MACE-MPA-0 (machine-learned potential) predicts that tetragonal HfNb9 [#123] (remark: without LO-TO splitting) has a maximum zone-center phonon frequency (no LO-TO splitting) of 209 cm⁻¹.

PBEsol gives Zr2Ni2Cu [C2/c] (remark: without LO-TO splitting) a maximum zone-center phonon frequency (no LO-TO splitting) of 290 cm⁻¹.

PBEsol gives orthorhombic ordered Sr0.75Ca0.25O [#65] (remark: without LO-TO splitting) a maximum zone-center phonon frequency (no LO-TO splitting) of 455 cm⁻¹.

MACE-MPA-0 (machine-learned potential) predicts that trigonal KLiMnCl6 [#149] (remark: without LO-TO splitting) has a maximum zone-center phonon frequency (no LO-TO splitting) of 326 cm⁻¹.

PBEsol predicts that tetragonal HfPtS4 [#109] (remark: without LO-TO splitting) has a maximum zone-center phonon frequency (no LO-TO splitting) of 430 cm⁻¹.

In the lab, SnS2 (P-3m1) shows a highest zone-centre phonon of 339 cm⁻¹ (single crystal, room-temperature far-infrared reflectivity). r²SCAN+rVV10 predicts that monoclinic tin(IV) sulfide [#14] (remark: without LO-TO splitting) has a maximum zone-center phonon frequency (no LO-TO splitting) of 391 cm⁻¹.

PET-OMAD-S (machine-learned potential) gives trigonal PbGe13Si2 [#156] (remark: without LO-TO splitting) a maximum zone-center phonon frequency (no LO-TO splitting) of 370 cm⁻¹.

PET-OMat-S (machine-learned potential) predicts that trigonal RhNiAl [#156] (remark: without LO-TO splitting) has a maximum zone-center phonon frequency (no LO-TO splitting) of 398 cm⁻¹.

MACE-MPA-0 (machine-learned potential) predicts that monoclinic TiPtRu2Si4 [#6] (remark: without LO-TO splitting) has a maximum zone-center phonon frequency (no LO-TO splitting) of 361 cm⁻¹.

HSE06 gives orthorhombic BaNiPb2 [#63] (remark: without LO-TO splitting) a maximum zone-center phonon frequency (no LO-TO splitting) of 167 cm⁻¹.

PBEsol predicts that tetragonal ordered Ga0.2Al0.8As0.8Sb0.2 [#119] (remark: without LO-TO splitting) has a maximum zone-center phonon frequency (no LO-TO splitting) of 373 cm⁻¹.

PET-OMat-S (machine-learned potential) gives tetragonal VRhAuZn [#119] (remark: without LO-TO splitting) a maximum zone-center phonon frequency (no LO-TO splitting) of 208 cm⁻¹.